{"compound": "Ag1 La1 O2", "space_group": "No. 166", "method": "DFT-LDA", "cell volume per atom [Å^3/atom]": 18.4}
{"compound": "Al5 In1", "space_group": "No. 10", "system": "ε_[001] = -1.2%, uniaxial", "method": "GGA-PBE", "σ_uniaxial (tensile > 0) [GPa]": -1.611}
{"compound": "C2 Sn1 Ti1", "space_group": "No. 166", "method": "DFT-LDA", "E_f [eV per atom]": 0.52}
{"compound": "Au1 Cs1 Se1", "space_group": "No. 63", "system": "ε_[100] = +1.2%, uniaxial", "lab value": "Au1 Cs1 Se1 (Cmcm): a = 7.165, b = 8.625, c = 6.862 Å (diffraction, on the paper's own axes)", "method": "GGA-PBE", "unit-cell edge length a [Å]": 7.445, "unit-cell parameter b [Å]": 8.766, "lattice parameter c [Å]": 7.342, "ρ [g/cm^3]": 5.668, "⟨dNN⟩ [Å]": 2.860, "shortest bond length from Se to its first coordination sphere [Å]": 2.452}
{"compound": "Au1 Cu1 Hf2 Zr2", "space_group": "No. 12", "system": "-4.5% biaxial (010) strain at constant perpendicular cell length", "method": "DFT-LDA", "mean density of states in a window of roughly ±0.2 eV centred on EF [states/eV per atom]": 0.548}
{"compound": "Cd1 Pb1 Se1 Te1", "space_group": "No. 156", "method": "PET-MAD-S 1.6 (machine-learned potential)", "min. optical phonon freq. at Γ (imag. as negative) [cm⁻¹]": 19.67}
{"compound": "Al2 As2 Ga2 P1 Sb1", "space_group": "No. 39", "system": "-4.5% biaxial (010) strain at constant perpendicular cell length", "method": "MACE-MPA-0 (machine-learned potential)", "strain energy Es [meV atom⁻¹]": 56.74, "direction-averaged in-plane stress σip (positive for tension) [GPa]": -9.201}
{"compound": "Al1 Cu1 Ru1", "space_group": "No. 216", "system": "-1.5% (111) biaxial strain", "method": "GGA-PBE", "remark": "without LO-TO splitting", "highest-frequency Γ mode without LO–TO splitting [cm⁻¹]": 280}
{"compound": "Ga2 In1 Sb3", "space_group": "No. 146", "method": "MACE-MPA-0 (machine-learned potential)", "cell volume per atom [Å^3/atom]": 31.8}
{"compound": "TiVO4", "space_group": "Imm2", "method": "GGA-PBE", "remark": "doubtful: differences from other cells or methods may come from unequal k-meshes, smearings or other settings", "spin polarization around the Fermi energy [%]": 94.67}
{"compound": "Na1 O2 Ti1", "space_group": "No. 166", "system": "constrained to the NaScO₂ lattice", "method": "GGA-PBEsol", "mean density of states in a window of roughly ±0.2 eV centred on EF [states/eV per atom]": 0.374, "average vF [10⁵ m/s]": 1.619, "spin polarization around the Fermi energy [%]": 90.94, "highest spin moment of any atom [Bohr magnetons]": 0.836}
{"compound": "C1 Si1 Sn1 Ta1", "space_group": "No. 25", "method": "PET-OMat-S (machine-learned potential)", "min. optical phonon freq. at Γ (imag. as negative) [cm⁻¹]": 65.36}
{"compound": "Pt2PdNiSi4", "space_group": "Pm", "system": "-0.5% biaxial strain in the (010) plane", "method": "DFT-LDA", "mean density of states in a window of roughly ±0.2 eV centred on EF [states/eV per atom]": 0.258, "strain energy Es [meV atom⁻¹]": 0.508, "direction-averaged in-plane stress σip (positive for tension) [GPa]": -1.288}
{"compound": "N1 W1", "space_group": "No. 186", "method": "r²SCAN", "mean density of states in a window of roughly ±0.2 eV centred on EF [states/eV per atom]": 0.655}
{"compound": "MgCr2O4", "space_group": "Fd-3m", "system": "-2.4% uniaxial strain along [111]", "method": "rigid-ion Morse (force field)", "remark": "not the ground state", "strain energy Es [meV atom⁻¹]": 4.442, "σ_uniaxial (tensile > 0) [GPa]": -5.511}
{"compound": "Fe3 Pd1", "space_group": "No. 225", "method": "PET-OMat-S (machine-learned potential)", "VRH shear modulus G [GPa]": 44.96, "isotropic Young's modulus in the Voigt–Reuss–Hill (VRH) scheme [GPa]": 123.7, "second-order elastic constant C11 [GPa]": 188.1, "second-order elastic constant C12 [GPa]": 154.4, "second-order elastic constant C44 [GPa]": 84.62}
{"compound": "Fe3 O6 Re1", "space_group": "No. 14", "method": "PBE+U", "E_f [eV per atom]": -1.67}
{"compound": "CuAs2", "space_group": "Pnnm", "method": "r²SCAN", "mean density of states in a window of roughly ±0.2 eV centred on EF [states/eV per atom]": 0.417}
{"compound": "cubic KCdF3", "space_group": "Pm-3m", "method": "GGA-PBE", "vL (polycrystal) [km/s]": 4.625, "aggregate shear-wave velocity VS [km/s]": 2.314, "Debye temperature derived from elastic moduli [K]": 296.0}
{"compound": "hexagonal antiperovskite NaBa₃N", "system": "-2% (101̄0) biaxial strain", "method": "DFT-LDA", "cell volume per atom [Å^3/atom]": 36.5}
{"compound": "O4 Sc1 Ta1", "space_group": "No. 65", "system": "constrained to the AlTaO₄ lattice", "method": "GGA-PBEsol", "static dielectric constant": 37.1}
{"compound": "SnGeS2", "space_group": "Pmn21", "method": "vdW-DF", "remark": "without LO-TO splitting", "highest-frequency Γ mode without LO–TO splitting [cm⁻¹]": 294}
{"compound": "Br1 I1 In1 K1", "space_group": "No. 160", "system": "under 1.5 GPa pressure", "method": "GGA-PBE", "theoretical band gap [eV]": 2.51}
{"compound": "Ga3 In2 N5", "space_group": "No. 5", "method": "SevenNet-l3i5 (machine-learned potential)", "remark": "without LO-TO splitting", "highest-frequency Γ mode without LO–TO splitting [cm⁻¹]": 604}
{"compound": "Ge2 Hf1 V1", "space_group": "No. 166", "method": "GGA-PBEsol", "remark": "doubtful: it includes the strain energy of another functional's geometry", "E_f [eV per atom]": -0.27}
{"compound": "In1 Sb1", "system": "+1% (001) biaxial strain", "lab value": "unstrained In1 Sb1 (F-43m): volume 33.85 Å³/atom (diffraction)", "method": "GGA-PBE", "cell volume per atom [Å^3/atom]": 37.2}
{"compound": "Ge6 La3 Ni1", "space_group": "No. 63", "method": "GGA-PBE", "unit-cell edge length a [Å]": 4.269, "unit-cell parameter b [Å]": 17.47, "lattice parameter c [Å]": 12.24}
{"compound": "Cd1 O5 Zn4", "space_group": "No. 119", "method": "LAK", "remark": "doubtful: it includes the strain energy of another functional's geometry", "E_f [eV per atom]": -1.68}
{"compound": "In2Al2P3As", "space_group": "Pm", "method": "GGA-PBEsol", "ρ [g/cm^3]": 3.998, "⟨dNN⟩ [Å]": 2.433, "unit-cell edge length a [Å]": 6.999, "unit-cell parameter b [Å]": 4.044, "lattice parameter c [Å]": 7.021, "β (conventional cell) [deg]": 109.4}
{"compound": "O2 Sn1 Zn1", "space_group": "No. 74", "system": "under 2 GPa pressure", "method": "HSE06@PBE", "theoretical band gap [eV]": 1.93}
{"compound": "Al4 N5 Y1", "space_group": "No. 166", "method": "GGA-PBE", "cell volume per atom [Å^3/atom]": 9.7}
{"compound": "NiAs-type CrSb", "system": "ε_[112̄0] = +2%, uniaxial", "lab value": "unstrained CrSb (B8_1 (NiAs type), P63/mmc): ordered moment 2.7 μB (for Cr, given as 2S, below Neel point, neutron diffraction)", "method": "GGA-PBE", "mean density of states in a window of roughly ±0.2 eV centred on EF [states/eV per atom]": 0.552, "average vF [10⁵ m/s]": 4.664, "spin polarization around the Fermi energy [%]": 34.35, "highest spin moment of any atom [Bohr magnetons]": 2.868, "strain energy Es [meV atom⁻¹]": 2.334, "σ_uniaxial (tensile > 0) [GPa]": 1.849}